Calculated properties

DFT (PBEsol) predicts that rock salt potassium fluoride (-2% uniaxial strain along [001]) has a density of 2.612 g/cm³, a mean distance to the nearest neighbour of 2.602 Å, a shortest distance from K to its first shell of neighbours of 2.602 Å, a longest distance from K to its first shell of neighbours of 2.664 Å and a mean transverse strain of 0.356 %. In the lab, unstrained KF (NaCl structure, Fm-3m) shows a density of 2.5 g/cm³. DFT (PBEsol) predicts that PtAgCuIn (Pmmm) has a density of 12.70 g/cm³, a mean distance to the nearest neighbour of 2.770 Å, a lattice constant a of 3.906 Å, a lattice constant b of 3.929 Å, a lattice constant c of 4.101 Å and a mean distance from the In site to its 12 nearest neighbours of 2.814 Å. DFT (PBEsol) gives Hg$_3$SSe$_2$ (I$\bar{4}$m2) a density of 7.877 g/cm³, a mean distance to the nearest neighbour of 2.610 Å, a lattice constant a of 4.289 Å, a lattice constant c of 18.14 Å and a mean distance from the Hg site to its 4 nearest neighbours of 2.625 Å. DFT (PBEsol) predicts that AuNi$_4$In$_3$ (P$\bar{6}$m2) has a density of 9.887 g/cm³, a mean distance to the nearest neighbour of 2.556 Å, a lattice constant a of 2.930 Å, a lattice constant c of 17.54 Å and a mean distance from the Ni site to its 12 nearest neighbours of 2.724 Å. DFT (PBE) predicts that cubic calcium zirconium oxide (Pm$\bar{3}$m) has a density of 4.208 g/cm³, a mean distance to the nearest neighbour of 2.239 Å, a lattice constant a of 4.136 Å and a mean distance from the Zr site to its 6 nearest neighbours of 2.068 Å. Measurements on CaZrO3 (Pm-3m) find a = 4.02 Å (diffraction). Measurements on CaZrO3 (perovskite type, Pnma) find a density of 4.621 g/cm³ (X-ray cell volume). DFT (PBE) predicts that tetragonal perovskite BTO has a density of 5.767 g/cm³, a mean distance to the nearest neighbour of 2.094 Å, a lattice constant a of 3.997 Å, a lattice constant c of 4.203 Å and a shortest distance from Ti to another atom of 1.821 Å. Experiment gives it a density of 6.02 g/cm³ (300 K) and a = 3.99, c = 4.04 Å (tetragonal perovskite). rVV10 predicts that B$_2$NAs (C2/m) has a density of 4.055 g/cm³, a mean distance to the nearest neighbour of 1.641 Å, a lattice constant a of 13.25 Å, a lattice constant b of 2.649 Å, a lattice constant c of 5.384 Å and a β of the conventional cell of 106.6 °. DFT (PBEsol) gives In3Al2NSb4 (R3m) a density of 5.247 g/cm³, a mean distance to the nearest neighbour of 2.562 Å, a lattice constant a of 4.286 Å, a lattice constant c of 53.69 Å and a mean distance from the N site to its 4 nearest neighbours of 2.406 Å. DFT (PBE) gives Mg$_5$ZnSSe$_5$ (Pm) a density of 3.310 g/cm³, a mean distance to the nearest neighbour of 2.528 Å, a lattice constant a of 7.227 Å, a lattice constant b of 4.163 Å, a lattice constant c of 10.23 Å and a β of the conventional cell of 90.12 °. DFT (PBEsol) gives AgAlSSe (Cc) a density of 4.583 g/cm³, a mean distance to the nearest neighbour of 2.354 Å, a lattice constant a of 8.147 Å, a lattice constant b of 8.164 Å, a lattice constant c of 6.681 Å and a β of the conventional cell of 126.7 °. DFT (PBE) gives CaSnO$_2$S (P4/mmm) a density of 4.340 g/cm³, a mean distance to the nearest neighbour of 2.310 Å, a lattice constant a of 4.064 Å, a lattice constant c of 5.163 Å and a mean distance from the Sn site to its 4 nearest neighbours of 2.032 Å. DFT (PBE) gives In5AlN6 (R3) a density of 6.344 g/cm³, a mean distance to the nearest neighbour of 2.059 Å, a lattice constant a of 6.055 Å, a lattice constant c of 16.94 Å and a mean distance from the In site to its 4 nearest neighbours of 2.177 Å. DFT (PBE) predicts that TiMoN$_2$ (P$\bar{6}$m2) has a density of 7.178 g/cm³, a mean distance to the nearest neighbour of 2.143 Å, a lattice constant a of 2.872 Å and a lattice constant c of 22.26 Å. DFT (PBEsol) gives CsCl-type cesium iodide a density of 4.716 g/cm³, a mean distance to the nearest neighbour of 3.902 Å, a lattice constant a of 4.506 Å and a mean distance from the I site to its 8 nearest neighbours of 3.902 Å. Experiment gives CsI (Pm-3m) a density of 4.51 g/cm³ (298 K, unactivated) and a = 4.55 Å (CsCl type). PBE+D3(BJ) gives TaSn$_2$S$_4$Se$_2$ (P3m1) a density of 5.881 g/cm³, a mean distance to the nearest neighbour of 2.573 Å, a lattice constant a of 3.606 Å, a lattice constant c of 17.66 Å and a mean distance from the Ta site to its 6 nearest neighbours of 2.571 Å. DFT (PBEsol) gives K2PdC2 (P-3m1) a density of 2.984 g/cm³, a mean distance to the nearest neighbour of 2.092 Å, a lattice constant a of 5.061 Å, a lattice constant c of 5.233 Å and a mean distance from the K site to its 12 nearest neighbours of 3.345 Å. Experimentally, it has a = 5.106 Å (298 K, neutron powder diffraction). DFT (r2SCAN) predicts that BAl$_3$N$_4$ (Cm) has a density of 3.308 g/cm³, a mean distance to the nearest neighbour of 1.731 Å, a lattice constant a of 10.83 Å, a lattice constant b of 2.992 Å, a lattice constant c of 5.169 Å and a β of the conventional cell of 117.7 °. DFT (PBEsol) gives ZrNb$_2$Mo$_3$Co$_7$ (R3m) a density of 9.646 g/cm³, a mean distance to the nearest neighbour of 2.478 Å, a lattice constant a of 4.781 Å, a lattice constant c of 25.50 Å and a mean distance from the Zr site to its 16 nearest neighbours of 2.811 Å. DFT (PBEsol) gives In$_5$BN$_6$ (Cm) a density of 6.779 g/cm³, a mean distance to the nearest neighbour of 1.949 Å, a lattice constant a of 12.55 Å, a lattice constant b of 3.417 Å, a lattice constant c of 7.885 Å and a β of the conventional cell of 104.3 °. DFT (PBE) predicts that InBP$_2$ (P3m1) has a density of 4.237 g/cm³, a mean distance to the nearest neighbour of 2.142 Å, a lattice constant a of 3.653 Å, a lattice constant c of 6.360 Å and a mean distance from the In site to its 4 nearest neighbours of 2.476 Å. DFT (PBE) predicts that MgTaO$_3$ (Pm$\bar{3}$m) has a density of 6.572 g/cm³, a mean distance to the nearest neighbour of 2.166 Å, a lattice constant a of 4.000 Å and a mean distance from the Mg site to its 12 nearest neighbours of 2.828 Å. DFT (PBE) predicts that Cd3MgS3Se (P3m1) has a density of 4.241 g/cm³, a mean distance to the nearest neighbour of 2.546 Å, a lattice constant a of 4.213 Å, a lattice constant c of 13.67 Å and a mean distance from the Mg site to its 4 nearest neighbours of 2.550 Å. DFT (r2SCAN) predicts that calcium disilicide (CaSi$_2$) (Fm$\bar{3}$m) has a density of 2.201 g/cm³, a mean distance to the nearest neighbour of 2.868 Å, a lattice constant a of 6.623 Å and a shortest distance from Ca to another atom of 2.868 Å. Experiment gives CaSi2 (C12, R-3m) a density of 2.5 g/cm³. DFT (PBEsol) predicts that Cd$_2$SnGeO$_6$ (R3) has a density of 7.455 g/cm³, a mean distance to the nearest neighbour of 1.987 Å, a lattice constant a of 5.419 Å, a lattice constant c of 13.46 Å and a mean distance from the Cd site to its 3 nearest neighbours of 2.193 Å.